PBE gives ZrTiCr₂Fe₂ (Amm2, No. 38) (-2% biaxial strain in the (010) plane) a density of states within about 0.4 eV of the Fermi energy of 1.094 states/eV per atom, a spin polarisation of the electronic states near the Fermi level of -1.16 %, a maximum atom-resolved spin moment of 1.046 μ_B, an elastic strain energy of 9.239 meV atom⁻¹ and a mean in-plane stress (negative in compression) of -5.313 GPa.
PBE gives Tl₃AsSe₂S (Cm, No. 8) a lowest zone-center optical phonon frequency (negative if imaginary) of 23.64 cm⁻¹.
PBE predicts that Ga₂CO (P3m1, No. 156) has a lowest zone-center optical phonon frequency (negative if imaginary) of 111.8 cm⁻¹.
EAM (force field) gives Fe₂PtNi₂ (R-3m, No. 166) a V/N of 11.7 Å^3/atom.
PBE gives Zn₂As₂O₇ (C2/m, No. 12) a V/N of 12.5 Å^3/atom. In experiments on Zn2As2O7 (C2/c), the volume is 12.13 Å³/atom (240 K, diffraction).
PBEsol gives TaCoAl (Cmmm, No. 65) (at 4.5 GPa) a V/N of 13.6 Å^3/atom.
PW91 gives TaW₂MoN₄ (P3m1, No. 156) (remark: doubtful: it includes the strain energy of another functional's geometry) a heat of formation of -0.45 eV per atom.
r2SCAN predicts that NaLaZr₂O₆ (P4/mmm, No. 123) (at 8 GPa) has a V/N of 13.3 Å^3/atom.
TPSS predicts that AlVC₂ (P3m1, No. 156) has a calculated VBM–CBM gap of 0.00 eV.
PBEsol predicts that Ti₂ReMoS₈ (P3m1, No. 156) (remark: doubtful) has a density of states within about 0.4 eV of the Fermi energy of 0.350 states/eV per atom.
PBE+D3(BJ) predicts that TiSSe (P21/m) has a theoretical density of 4.552 g cm⁻³, an average nearest-neighbor distance ⟨d_NN⟩ of 2.448 angstrom, a unit-cell parameter a of 5.721 angstrom, a b-axis lattice constant of 3.421 angstrom, a unit-cell parameter c of 5.924 angstrom and an angle β between the conventional lattice vectors a and c of 90.70 °.
GFN1-xTB (tight binding) predicts that wurtzite InAs (P63mc) (remark: without LO-TO splitting) has a highest-frequency Γ mode without LO–TO splitting of 232 cm⁻¹. In the lab, InAs (P63mc) shows a highest zone-centre phonon of 217.2 cm⁻¹ (nanostructure, 78 K, Raman scattering).
PBE+D3(BJ) gives ZrSnSe₄ (P2/m, No. 10) (+3% biaxial strain in the (100) plane, other dimensions held) an elastic strain energy of 15.74 meV atom⁻¹ and a mean in-plane stress (negative in compression) of 3.157 GPa.
PBE predicts that Ba₂ZrTiO₆ (Fm-3m, No. 225) (+1.6% biaxial strain in the (110) plane, other dimensions held) has a calculated E_g^dir of 2.080 eV.
PBEsol predicts that PdPtCo₂O₄ (C2/m, No. 12) (-3% biaxial strain in the (100) plane) (remark: doubtful) has an elastic strain energy of 26.56 meV atom⁻¹.
rev-vdW-DF2 predicts that ScB₇N₈ (Cmm2, No. 35) has a heat of formation of -1.02 eV per atom.
Vashishta (force field) predicts that alpha-cristobalite SiO2 (P41212) has a lowest zone-center optical phonon frequency (negative if imaginary) of 47.67 cm⁻¹.
r2SCAN predicts that Ag₄PdCuSn₂ (Pm, No. 6) (remark: doubtful: it includes the strain energy of another functional's geometry) has a heat of formation of -0.03 eV per atom.
PBEsol predicts that BaSrZr2O6 (P4/mmm) (P4/mmm order with 33% unlike pairs) has a V/N of 14.4 Å^3/atom.
r2SCAN+rVV10 predicts that a sheet of TiVS4 has a magnetization M of 0.18 μB/atom.
PBEsol predicts that K₂Ag₂SeTe (P4mm, No. 99) (+2% biaxial strain in the (001) plane) has a calculated E_g^dir of 0.561 eV.
r2SCAN gives glaserite K₃NaS₂O₈ a V/N of 14.5 Å^3/atom. Measurements on K3NaS2O8 (P-3m1) find a volume of 14.59 Å³/atom (diffraction).
HSE06@PBE predicts that CuAu-ordered InGaP2 (P-4m2) (-2% biaxial strain in the (001) plane) has a calculated E_g^dir of 1.578 eV. Experiment gives unstrained Ga0.5In0.5P (alloy, F-43m) a band gap of 1.9 eV (298 K, direct, random alloy (disordered Ga/In)).
PBEsol gives In3Li5O4 (Pm) (at 4 GPa) a theoretical density of 4.807 g cm⁻³, an average nearest-neighbor distance ⟨d_NN⟩ of 1.885 angstrom and a Li-site bond distance averaged over the first neighbor shell of 1.895 angstrom.
PBE+U gives Gd₂PtAl₁₂ (P4/nbm, No. 125) a magnetization M of 0.00 μB/atom.
PBEsol predicts that CaAl₂ZrO₆ (Imm2, No. 44) has a V/N of 9.9 Å^3/atom.
PET-OMAD-S (machine-learned potential) gives Au3In2Sb (C2/m) a V/N of 21.2 Å^3/atom.
PET-MAD-S 1.6 (machine-learned potential) gives monoclinic Cd₃TeO₆ (+2% biaxial strain in the (001) plane) a V/N of 12.8 Å^3/atom.
SCAN gives LiNbO3-type MgSiO₃ (remark: doubtful: it includes the strain energy of another functional's geometry) a heat of formation of -2.94 eV per atom. Experimentally, MgSiO3 (phase not stated) has a formation enthalpy of -369.89 kcal/mol (298.15 K).
PBE gives MgZnO₂ (Cmmm, No. 65) a unit-cell parameter a of 7.869 angstrom, a b-axis lattice constant of 7.893 angstrom, a unit-cell parameter c of 3.301 angstrom, a theoretical density of 3.942 g cm⁻³ and an average nearest-neighbor distance ⟨d_NN⟩ of 1.970 angstrom.
WC predicts that CuAu-ordered GaAlN₂ (-2% uniaxial strain along [001]) has a calculated E_g^dir of 2.851 eV.
GW (G0W0@PBEsol) predicts that ZrTiO₄ (Cmmm, No. 65) (-1.6% biaxial strain in the (100) plane) has a calculated VBM–CBM gap of 3.63 eV. In experiments on unstrained ZrTiO4 (alloy, Pbcn), the band gap is 3.65 eV (diffuse reflectance at room temperature).